DFT results

| Crystal | Symmetry | Case | experimental value | Functional | Remark | Result |
|---|---|---|---|---|---|---|
| Hf3TiS2Se6 | P3m1 | - | - | SOGGA11 | doubtful: the gap is so narrow that the bands may be inverted | hole eff. mass (directional harmonic avg.) 0.271 mₑ |
| Ta2Cu2C | R-3m | - | - | SevenNet-l3i5 (machine-learned potential) | - | lowest zone-centre optic mode frequency (negative when imaginary) 81.04 cm^-1 |
| Cu2FeAlO4 | P312 | - | - | hybrid DFT (HSE06) | - | max. atomic spin moment ms 4.207 μ_B |
| CaAs | P-62m | -1% uniaxial strain along [0001] | unstrained CaAs (P-62m): volume = 26.39 Å³/atom (diffraction) | DFT-PBEsol | - | cell volume per atom 25.4 Å3/atom |
| V2W2C3 | C2/m | - | - | DFT-PBEsol | - | cell volume per atom 10.4 Å3/atom |
| manganese silicon nitride | R-3m | - | MnSiN2 (Pna21): volume = 10.89 Å³/atom (diffraction) | DFT-PBEsol | not the ground state | cell volume per atom 9.7 Å3/atom |
| MgInF5 | C2/c | - | - | Hartree-Fock | - | calculated direct gap Eg,dir 17.46 eV |
| Fe3Ru2Pt4Ni3 | P2/m | - | - | hybrid DFT (HSE06) | not the ground state | mean density of states in a window of roughly ±0.4 eV centred on EF 0.341 states/eV per atom; spin polarisation of the electronic states near the Fermi level -32.37 %; max. atomic spin moment ms 3.567 μ_B |
| Ta3NbO10 | Cm | +0.8% biaxial strain in the (001) plane | - | vdW-DF-cx | doubtful | hole eff. mass (directional harmonic avg.) 2.150 mₑ |
| CeIrAl4Ga2 | P4/mmm | - | - | PET-OMat-S (machine-learned potential) | - | cell volume per atom 18.7 Å3/atom |
| Mg4Pt3Zn | P4/mmm | - | - | vdW-DF-cx | doubtful: it includes the strain energy of another functional's geometry | heat of formation -0.67 eV/atom |
| Ge2Sb2Se5 | P-3m1 | P-3m1 order with 43% unlike pairs | - | rev-vdW-DF2 | - | cell volume per atom 25.3 Å3/atom |
| Nb8Co4SnSb3 | Cm | -3.6% biaxial strain in the (100) plane | - | PBEsol+DMFT | - | largest long-lived d-shell local moment in the paramagnetic state 0.249 μ_B; largest unscreened (instantaneous) d-shell local moment 1.753 μ_B; quasiparticle mass renormalization 1.266 |
| zinc zirconate | Pnma | - | - | hybrid DFT (HSE06) | - | calculated energy gap 4.89 eV |
| CoCu2Sn4 | C2/m | - | - | DFT (r2SCAN) | - | bulk elastic modulus 95 GPa |
| C9H6CrO3 | P21/m | at 3 GPa | C9H6CrO3 (P21/m) at ambient pressure: volume = 11.10 Å³/atom (100 K, diffraction) | PET-OMat-S+D3(BJ) (machine-learned potential) | - | cell volume per atom 9.4 Å3/atom |
| HfPtIn5 | P4/mmm | - | - | DFT (r2SCAN) | - | mass per unit volume 10.17 g/cm3; mean nearest-neighbour distance 2.871 Å; unit cell dimension a 4.631 Å; cell length c 7.216 Å; ⟨d⟩ from the Pt site to its 8 NNs 2.776 Å |
| Sc4HfTaCo6 | I4/mmm | - | - | DFT-PBEsol | - | heat of formation -0.35 eV/atom |
| Al2GeSe | I-42d | -1.6% biaxial strain in the (001) plane | - | hybrid DFT (HSE06) | - | cell volume per atom 23.3 Å3/atom |
| MgZnGaAl2 | I4mm | - | - | DFT-PBEsol | - | heat of formation -0.05 eV/atom |
| C4H8N2O2Se | P-1 | +1.5% uniaxial strain along [010] | - | r²SCAN+rVV10 | doubtful | electron band mass 3.82 mₑ |
| Fe5Pt4Mn | P4/mmm | - | - | PET-OMat-S (machine-learned potential) | - | second-order elastic constant C44 113.9 GPa; polycrystalline Poisson's ratio ν (Hill average) -0.049; polycrystalline longitudinal sound velocity 3.559 km/s; transverse sound velocity vt of the polycrystalline aggregate 2.575 km/s; θD^el 348.3 K |
| Y3Sc2SiTe5 | C2/m | -1.6% biaxial strain in the (010) plane | - | hybrid DFT (HSE06) | - | mean density of states in a window of roughly ±0.4 eV centred on EF 0.236 states/eV per atom; strain energy 6.640 meV/atom; mean in-plane stress (negative in compression) -2.386 GPa |
| C6H16Al2Cl4N2 | P-1 | at 0.5 GPa | - | TASK | - | calculated energy gap 7.83 eV |
| IrSn4 | Ccce | -1% uniaxial strain along [001] | unstrained IrSn4 (I41/acd): volume = 22.66 Å³/atom (diffraction) | PET-OMat-S (machine-learned potential) | - | cell volume per atom 23.6 Å3/atom |
| In7GaSb5As3 | P3m1 | at 2 GPa | - | MACE-MPA-0+D3(BJ) (machine-learned potential) | - | cell volume per atom 30.6 Å3/atom |
| rhombohedral perovskite LaCuO3 | - | -0.5% biaxial strain in the (0001) plane | - | PBEsol+DMFT | - | largest long-lived d-shell local moment in the paramagnetic state 0.101 μ_B; largest unscreened (instantaneous) d-shell local moment 0.941 μ_B; quasiparticle mass renormalization 1.314 |
| K2ScAlF4Cl4 | I4/mmm | - | - | DFT-PBEsol | - | cell volume per atom 20.0 Å3/atom |
| LiAg3HfTe4 | P-43m | - | - | DFT-PBEsol | - | heat of formation -0.45 eV/atom |
| NbHfPt2Te8 | C2/m | - | - | rVV10 | - | mean density of states in a window of roughly ±0.4 eV centred on EF 0.489 states/eV per atom; modulus of rigidity (Hill average) 22.37 GPa; E_Hill 56.60 GPa; polycrystalline Poisson's ratio ν (Hill average) 0.265 |
| CaZn5As4 | P-3m1 | - | - | MVS | - | calculated energy gap 0.22 eV |
| Li2HgBr4 | I-4 | - | - | PET-OMAD-S (machine-learned potential) | - | cell volume per atom 28.4 Å3/atom |